PBE0 run on cubic Au-In compound AuIn2 (Fm-3m) finished: volume = 23.6 Å³ per atom [expt.: volume 22.91 Å³/atom (diffraction)]